First-principles data

[r2SCAN meta-GGA] ZnBe3Te4 (zinc beryllium telluride) in I-43m, (110) facet: surface energy = 0.39 J m⁻²
[r2SCAN meta-GGA] MgHfH4 (magnesium hafnium hydride) in R-3m: V/N = 8.6 Å³ per atom
[r2SCAN meta-GGA] MgSiBP3 in Cc, (100) surface (remark: may be polar): surface energy = 0.75 J m⁻²
[PBEsol, for the best-conducting or the mean polarisation] Sr8Ni7H24 in Pm-3m, wavelength: 555, thickness: 200 (remark: above a zero of ε1 at 1.90 eV that is too damped to count): first plasmon energy E_p (best-conducting or mean polarisation) = 12.58 eV
[r2SCAN meta-GGA] Fe5TiO8 (iron titanium oxide) in R-3m: highest magnetic moment on any atom = 3.55 Bohr magnetons, magnetization = 0.19 T, modulus of the electron spin polarization P(E_F) = 15 %, FM stabilisation energy against the most favourable competing order = -118 meV per magnetic atom
[r²SCAN+U] NiSn(BO3)2 in R-3: V/N = 9.5 Å³ per atom
[r2SCAN meta-GGA] intermetallic Zn2GaAl3 in Cmcm: bandwidth of hyperbolic dispersion = 0.00 eV, C* value in CIELAB colour space = 0.0, L* value = 97, red–green coordinate a* = 0.00, b* color value (+ yellow, − blue) = 0.0, minimum ħω_p over polarizations = 8.18 eV
[r²SCAN+rVV10] Na2H (sodium hydride) in Ibam: minimum ħω_p over polarizations = 2.00 eV, median-to-maximum ratio of the plasma frequencies along the three principal axes = 0.61, planar-surface α_s = 49 %, daylight transmittance at a film thickness of 10 nm = 71 %, Q_LSP (−ε′/ε″) at 1550 nm = 1.09, R at 1550 nm = 57 %
[r²SCAN's bands fitted to HSE06's (with spin-orbit coupling)] SnGeTe2 in R3m, temperature: 600, bands: hse06, carriers: holes, doping: 19: input bandgap (HSE06+SOC) = 0.45 eV
[r2SCAN meta-GGA] Cd8Te7Se in F-43m: electronic dielectric permittivity ε_el (r2SCAN meta-GGA) = 7.42
[r2SCAN meta-GGA] intermetallic CoNiBe2 in Pmc21: crystallographic density D_x = 6.26 g cm⁻³, energy relative to competing phases = 143 meV atom⁻¹, cohesive energy E_c = 4.45 eV/atom, Fermi-level density of states = 0.36 per eV per atom
[r2SCAN meta-GGA] Pd2Ga in Pnma: ΔH_f = -0.64 eV/atom [experiment: formation enthalpy = -193.2 kJ/mol (powder, direct synthesis calorimetry)]
[r²SCAN+U] Ca5Co2Sc2O12 (calcium cobalt scandium oxide) in C2: calculated E_g = 1.86 eV
[r2SCAN meta-GGA] SnP (tin phosphide) in R-3m: magnetic moment per atom = 0.00 μB per atom
[anisotropic Eliashberg theory in r²SCAN] intermetallic CuBe in P213, spin-orbit: if heavy: anisotropic Eliashberg T_c (r2SCAN, with any spin-orbit correction) = 6.4 K
[r²SCAN+rVV10] intermetallic ThRhPd2 in Cmcm: ΔH_f = -0.88 eV/atom